tetragonal SnRhPd2 in I-4m2, No. 119
functional: DFT-r2SCAN
bare conduction-electron plasma energy Ep: 5.04 eV
smallest principal Drude plasma energy ħω_p: 4.99 eV
lowest plasmon energy ħω_pl: 17.82 eV
−ε1/ε2 at 633 nm: 0.15
total solar absorptance of an opaque surface: 40 %
visible light transmission (VLT) through a 10 nm film: 25 %

orthorhombic GeSe in Pmmn, No. 59
functional: DFT-HSE06
theoretical energy band gap: 0.43 eV
observed: GeSe (Pnma): band gap 1.0 eV (single crystal, optical absorption)

tetragonal ZnIr2Mg6 in P42/mnm, No. 136
functional: DFT-r2SCAN
hyperbolic spectral bandwidth Δ(ħω): 0.00 eV
mean interband ε″ (800–2500 nm): 51

monoclinic Na2NbO6As in C2/c, No. 15
functional: r²SCAN shifted to the HSE06 gap
direct absorption edge (α = 1 μm⁻¹): 5.14 eV
theoretical E_onset − Eg: 0.14 eV
direct absorption edge (α = 10 μm⁻¹): 5.53 eV
α_dir(589 nm): 0.00 per μm
ideal solar cell efficiency for a 0.5 μm thick absorber with direct absorption only: 0.0 %

orthorhombic Ga3In2Sr3 in Cmcm, No. 63
functional: DFT-r2SCAN
ρλ product along the least favorable axis: 72.0 ×10⁻¹⁶ Ω m²

tetragonal Au2IrSc in P4/mmm, No. 123
functional: DFT-HSE06
theoretical band gap with SOC: 0.00 eV

tetragonal InIr5Sc4 in P4/mmm, No. 123
functional: DFT-r2SCAN
rigidity modulus: 81.7 GPa
Young's modulus (Y): 214 GPa
lateral contraction ratio ν: 0.31
D_calc: 12.6 g/cm³
bulk modulus B: 185 GPa
universal elastic anisotropy index: 0.32

tetragonal Ca8AsP5 in I-4, No. 82
functional: DFT-r2SCAN
elastic constant C16: -3.3 GPa

orthorhombic Ni2Ca6Sr in Immm, No. 71
functional: DFT-r2SCAN
3d orbital population per Ni atom (occupied states): 9.1
DOS-weighted average of E − EF over occupied Ni 3d states: -1.39 eV

orthorhombic AuPt3Ca4 in Pmm2, No. 25
functional: DFT-r2SCAN
interband ε2 at 0.5 eV: 6.8
interband ε2 at 0.75 eV: 5.5
interband ε2 at 1 eV: 14
interband ε2 at 1.25 eV: 18
interband ε2 at 1.5 eV: 16
interband ε2 at 2 eV: 17

orthorhombic Pt4Sb in Imma, No. 74
functional: DFT-r2SCAN
principal component of the electric field gradient at the antimony site: 10.5 ×10²¹ V/m²
Sb quadrupolar asymmetry parameter ηQ: 0.01
Sb quadrupolar coupling constant CQ (absolute value): 138 MHz
highest Sb NQR frequency: 41.3 MHz

orthorhombic SnNa2GeO4 in Pmn21, No. 31
functional: DFT-r2SCAN
ΔHf: -1.77 eV per atom